Simulation summary

Compound & Symmetry & System & Method & Remark & Result & experiment \\
\hline
CsCl-type RuSi & - & (110) surface, 6.1 Å film & r2SCAN & - & D(E) averaged from about 0.2 eV below to about 0.2 eV above E$_{F}$ 0.458 states/eV per atom & - \\
FeCo$_{2}$Pd$_{3}$ & Cm, #8 & - & r2SCAN & - & D(E) averaged from about 0.4 eV below to about 0.4 eV above E$_{F}$ 0.756 states/eV per atom; degree of spin polarisation around E$_{F}$ -67.75 %; maximum spin magnetic moment on a single atom 3.148 μ_B & - \\
Ni$_{4}$InSb & P$\bar{6}$m2, #187 & neutral In antisite on the Sb site (InSb), 36-atom cell, from the pure elements & PBE & - & defect formation energy 0.21 eV & - \\
alpha-LiAlO$_{2}$ & - & (11$\bar{2}$0) surface, 5.7 Å film & PBEsol & doubtful: it includes the strain energy of another functional's geometry & surface energy 2.07 J/m^2 & - \\
La$_{2}$CdSnO$_{6}$ & P2$_{1}$/c, #14 & (001) surface, 12.0 Å film & PBE & doubtful: it includes the strain energy of another functional's geometry & surface energy 0.84 J/m^2 & - \\
NbP & I41md & (110) surface, 3.5 Å film & PW91 & doubtful: it includes the strain energy of another functional's geometry & surface energy 2.07 J/m^2 & - \\
cubic SnO$_{2}$ & Pa$\bar{3}$, #205 & (001) surface, 10.2 Å film & PBE+D3 & - & electron affinity χ 7.14 eV & SnO2 (P42/mnm): electron affinity 4.8 eV \\
SnGe$_{3}$Si$_{2}$N$_{8}$ & Pm, #6 & Al on the Ge site (AlGe) (site 1 of 3), 16.7% Al & HSE06 & - & computed energy separation between the highest filled and lowest empty states 0.000 eV; maximum spin magnetic moment on a single atom 0.275 μ_B & - \\
Rb2Cs2PCl & R-3m & Se substituting for Cl, 1 in 4 & PBEsol & doubtful & total spin moment per cell 0.001 μ_B; maximum spin magnetic moment on a single atom 0.000 μ_B & - \\
TiMoS4 & P-6m2 & Fe substituting for Mo, 1 in 4 & MACE-MPA-0 (machine-learned potential) & doubtful: it includes the strain energy of another functional's geometry & substitution energy E$_{sub}$ 2.25 eV & - \\
Ga$_{3}$FeO$_{6}$ & R3, #146 & - & PBEsol & - & maximum spin magnetic moment on a single atom 3.980 μ_B; formation energy referenced to the R$\bar{3}$c phases of Fe$_{2}$O$_{3}$ and Ga$_{2}$O$_{3}$ 52.58 meV/atom & - \\
Cd$_{2}$ZnSeTe$_{2}$ & P3m1, #156 & (11$\bar{2}$0) surface, 6.6 Å film & HSE06@PBE & - & electron affinity χ 3.56 eV & - \\
CaLi2 & - & (10-10) film, about 11 Å thick, with Ba for the outermost Ca & BLYP & - & D(E) averaged from about 0.2 eV below to about 0.2 eV above E$_{F}$ 0.844 states/eV per atom & - \\
Sb2S3 & C2/m & - & PET-OMAD-S+D3(BJ) (machine-learned potential) & - & volume per atom 21.8 Å³ per atom & Sb2S3 (Pnma): volume 24.37 Å³/atom (diffraction) \\
Al$_{8}$Te$_{4}$SeS$_{3}$ & - & nanosheet & GLLB-SC & - & directionally averaged hole effective mass (harmonic mean) 0.235 m₀ & - \\
Sc$_{2}$YN$_{3}$ & I4/mmm, #139 & - & PBEsol & - & D(E) averaged from about 0.2 eV below to about 0.2 eV above E$_{F}$ 0.026 states/eV per atom & - \\
Zn$_{4}$TeSeO$_{2}$ & P$\bar{4}$2m, #111 & - & PBE & - & heat of formation -0.77 eV per atom & - \\
rutile MgF$_{2}$ & P4$_{2}$/mnm, #136 & neutral Mg vacancy (VMg), 24-atom cell & PBEsol & - & mean radial shift ⟨Δr⟩ of the defect's first neighbours (negative if inward) 0.162 Å; largest displacement magnitude among host-lattice atoms 0.201 Å & - \\
ZrSeTe & P3m1, #156 & neutral interstitial H atom (H$_{\mathrm{i}}$), 27-atom cell & r²SCAN+D3(BJ) & - & D(E) averaged from about 0.4 eV below to about 0.4 eV above E$_{F}$ 0.152 states/eV per atom & - \\
Bi2SSeTe & R3m & sheet, 1 layer & r²SCAN+D3(BJ)+SOC & - & computed energy band gap 0.54 eV & - \\
monoclinic ZrO2 & P21/c & - & AM05 & - & computed energy band gap 3.59 eV & band gap 5.5 eV \\
MgZn$_{3}$Te$_{4}$ & I$\bar{4}$2m, #121 & - & PBE & - & volume per atom 31.0 Å³ per atom & - \\
Cd2Hg3Se2Te3 & Cm & (010) surface, 9.2 Å film & HSEsol & - & computed direct band gap 1.528 eV & - \\
rock-salt SrSe & Fm-3m & (110) surface, 6.6 Å film & LAK & - & electron affinity χ 2.51 eV & SrSe (Fm-3m): electron affinity 1.77 eV (temperature dependence of conductivity and thermionic emission) \\